| crystal | space group | system | functional | remark | E$_{vac}$ − E$_{CBM}$ [eV] | experiment |
|---|---|---|---|---|---|---|
| orthorhombic Sc$_{2}$AlN$_{3}$(001) surface | Immm, #71 | 18.3 Å film | WC | - | 2.72 | - |
| cubic indium mononitride(110) surface | - | 5.4 Å film | DFT-LDA | - | 4.92 | InN (P63mc): electron affinity 5.8 eV (approximate) |
| CsCdBr3 | P63/mmc | (10-10) surface, 19.8 Å film | DFT (PBE) | - | 2.71 | - |
| Hg2Zn3S4Se | R3m | (11-20) surface, 7.9 Å film | PBEsol+D3 | - | 4.23 | - |
| MgCdSTe | R3m | (11-20) surface, 6.5 Å film | HSE06 hybrid DFT | - | 3.43 | - |
| trigonal SnSSe | P3m1, #156 | 2D sheet, 1 layer | HSE06 hybrid DFT | doubtful | 5.16 | - |
| tetragonal BaMgSi(100) surface | P4/nmm, #129 | 6.9 Å film | r2SCAN meta-GGA | - | 3.11 | - |
| wurtzite gallium mononitride(10$\bar{1}$0) surface | P6$_{3}$mc, #186 | 8.3 Å film | optB86b-vdW | - | 4.27 | electron affinity 4.06 eV ((10-10) face, scanning tunnelling spectroscopy in vacuum) |